## MnFeGaSe4 in #82
r²SCAN+rVV10 results
density: 4.89 g/cm3
energy above the lowest-energy combination of other phases: 28 meV atom⁻¹
cohesive energy E_c: 3.79 eV atom⁻¹

## InIrS3 in #70, NSP calculation
DFT-r2SCAN results
calculated electronic band gap: 1.1 eV

## LaYbAs in I4/mmm
r²SCAN+rVV10 results
enthalpy of formation: -1.2 eV atom⁻¹

## Rb7Mn2F11 in #139
r²SCAN+U results
magnetic moment per atom: 0.0 μB/atom

## CsBi in #19
HSE06+D3 results
calculated electronic band gap: 0.8 eV

## SrFe2Si2 in #139, NSP calculation
DFT-r2SCAN results
enthalpy of formation: -0.2 eV atom⁻¹

## CaNiRhP2 in #139
DFT-r2SCAN results
mean atomic volume: 15 Å^3/atom

## K3CoMnS3 in #6
DFT-r2SCAN results
enthalpy of formation: -1.0 eV atom⁻¹

## Lu2Bi2Hf3S12 in #12
DFT-HSE06 results
calculated minimum direct band gap: 2.14 eV

## LiMgRu4Si2 in #123
DFT-r2SCAN results
mean atomic volume: 13 Å^3/atom

## SrIn2S4 in #66
DFT-PBE results
mean atomic volume: 27 Å^3/atom
expt.: SrIn2S4 (Fddd): volume 25.66 Å³/atom (diffraction)

## 1T-TiSe2 in #164
r²SCAN+D4 results
mean atomic volume: 22 Å^3/atom
expt.: volume 21.60 Å³/atom (diffraction)

## U5N4F in P-1
DFT-r2SCAN results
density: 14.05 g/cm3
energy above the lowest-energy combination of other phases: 153 meV atom⁻¹
cohesive energy E_c: 6.33 eV atom⁻¹
DOS at the Fermi level: 0.69 per eV per atom

## La2Os2I in #194
DFT-PBE results
calculated electronic band gap: 0.0 eV
expt.: band gap 0 eV (a metal, no gap)

## Li2MgSnSe4 in Pmn21
r²SCAN+rVV10 results
enthalpy of formation: -1.1 eV atom⁻¹

## B2 HfPt in #221
DFT-r2SCAN results
magnetic moment per atom: 0.0 μB/atom

## Sc4Hf3Os5 in P4/mmm
DFT-r2SCAN results
enthalpy of formation: -0.5 eV atom⁻¹

## LiSrVO4 in P63
r²SCAN+rVV10 results
enthalpy of formation: -2.9 eV atom⁻¹

## ZrNCl in #166
DFT-r2SCAN results
calculated electronic band gap: 2.1 eV
expt.: band gap 2.5 eV

## ZnMnTc2O6 in #146
DFT-r2SCAN results
largest atomic magnetic moment: 3.99 μB
spontaneous magnetization: 0.54 T

## ordered In0.8Ga0.2P in #5
DFT-HSE06 results
calculated minimum direct band gap: 1.54 eV
expt.: In0.8Ga0.2P (alloy, F-43m): band gap 1.54 eV (single crystal, 300 K, direct, absorption)

## NaNiF3 in #221
r²SCAN+U results
density: 3.77 g/cm3

## BaCuAs in P63/mmc
r²SCAN+rVV10 results
density: 6.18 g/cm3
energy above the lowest-energy combination of other phases: -43 meV atom⁻¹
cohesive energy E_c: 4.05 eV atom⁻¹
DOS at the Fermi level: 0.07 per eV per atom

## phenakite (Be2SiO4)
r²SCAN0 results
enthalpy of formation: -3.1 eV atom⁻¹
expt.: formation enthalpy -2143 kJ/mol (phenacite, 298 K)

## ScTa5Pt2 in P-4m2
DFT-PBE results
density: 15.76 g/cm3
energy above the lowest-energy combination of other phases: 86 meV atom⁻¹
cohesive energy E_c: 7.41 eV atom⁻¹
DOS at the Fermi level: 0.59 per eV per atom

## Sr2Ag2In in #127
DFT-r2SCAN results
density: 5.82 g/cm3
energy above the lowest-energy combination of other phases: 53 meV atom⁻¹
cohesive energy E_c: 2.69 eV atom⁻¹
DOS at the Fermi level: 0.57 per eV per atom

## wurtzite GaP
DFT-r2SCAN results
density: 4.13 g/cm3
energy above the lowest-energy combination of other phases: 10 meV atom⁻¹
cohesive energy E_c: 3.63 eV atom⁻¹
expt.: GaP (F-43m): density 4.13 g/cm³ (theoretical density), cohesive energy 3.56 eV per atom (bulk 3D crystal)

## SbAsO3 in #14
r²SCAN+D3 results
density: 4.76 g/cm3
energy above the lowest-energy combination of other phases: 40 meV atom⁻¹

## Rb2HfO3 in #63
G0W0 with spin-orbit coupling results
calculated electronic band gap: 6.0 eV

## LiCoMnF6 in #102
r²SCAN+U results
energy by which FM order is favored over the best competing order: -18 meV per magnetic atom

## CsFe(SeO4)2 in #12
r²SCAN+U results
density: 3.59 g/cm3
energy above the lowest-energy combination of other phases: 35 meV atom⁻¹

## Ba2TeF2 in #123
r²SCAN+rVV10 results
density: 5.49 g/cm3
cohesive energy E_c: 5.10 eV atom⁻¹